Simulation summary

rSCAN gives CaZnSSe (space group P3m1) a hole mass (harmonic mean over directions) of 0.550 m_e. optB88-vdW predicts that beta-cobalt has a density of states at the Fermi level of 1.239 states/eV per atom, a mean Fermi velocity of 3.599 10⁵ m/s, a spin polarisation near the Fermi level of -77.25 %, a shear modulus (Hill average) of 99.65 GPa, a Young's modulus (Hill average) of 259.3 GPa and an elastic constant C11 of 295.5 GPa. In experiments on it, the Young's modulus is 199.7 GPa (β (fcc), 298 K) and the C11 is 225 GPa (298 K). In experiments on Co (P63/mmc), the shear modulus is 75 GPa. WC predicts that InGa$_{2}$AlO$_{6}$ (space group R3) (-1.5% equibiaxial strain in (0001)) (remark: doubtful) has a hole mass (harmonic mean over directions) of 1.421 m_e. DFT-LDA predicts that Ca6BiSiN2 (space group Fm-3m) has a density of states within about 0.2 eV of the Fermi level of 0.536 states/eV per atom.